Computed values

monoclinic indium vanadate [C2/m] by DFT-r2SCAN => magnetization M 0.0 μB/atom
CaRuO₄ [Pbcn], (010) surface by DFT-r2SCAN => surface energy per unit area 0.7 J/m2
Hf₂TcZn [Fm3̄m], (210) surface by DFT-r2SCAN => surface energy per unit area 2.2 J/m2
Ca2GeO4 [Pnma] by G₀W₀@r2SCAN => calculated direct–fundamental quasiparticle gap difference (G₀W₀, electron–hole interaction neglected) 0.15 eV
Zr₂TcIn [Fm3̄m] by DFT-r2SCAN => calculated bandgap energy 0.0 eV
SrSm2Al2O7 [I4/mmm] by a photovoltaic cell's simulation (drift-diffusion, with HSE06's gap and AMSET on r2SCAN's bands) => power conversion efficiency under 405 nm laser illumination 0.00 %
rock-salt MgS [Fm-3m] by diffusion Monte Carlo on cohesion (with LDA's fixed nodes) => atomisation energy per atom calculated with diffusion QMC 3.93 eV per atom [experiment: cohesive energy 4.04 eV per atom (with the zero-point energy taken out)]
lithium metagermanate [Cmc2₁] by DFT-r2SCAN => mass per unit volume 3.53 g/cc, E_hull (compound itself excluded from the hull) 5 meV/atom, crystal binding energy relative to isolated atoms 4.72 eV per atom [experiment: density 3.53 g/cm³ (orthorhombic)]
zinc selenate [I4̄] by DFT-r2SCAN => volume per atom 17 Å³/atom
perfluoropentacene [C2/m] by HSE06+D3 => magnetization M 0.0 μB/atom
Ti3NbAl2C2 [P3m1] by DFT-r2SCAN => volume per atom 14 Å³/atom
ZrMo3B2C2 [Amm2], (110) surface by DFT-r2SCAN => surface energy per unit area 2.0 J/m2
BaCa₂N₂ [P3̄m1] by r2SCAN+rVV10 => magnetization M 0.0 μB/atom
TaV₂ Laves phase [Fd3̄m] by the RPA on formation and cohesion (on r2SCAN's orbitals) => formation energy in the random phase approximation -0.102 eV per atom
Ga2Se5 [C2] by vdW-DF3-opt2 => volume per atom 25 Å³/atom
C₆ON₂S₄F [Cmc2₁] by r2SCAN+rVV10 (remark: the magnetic order is undecided) => magnetization M 0.0 μB/atom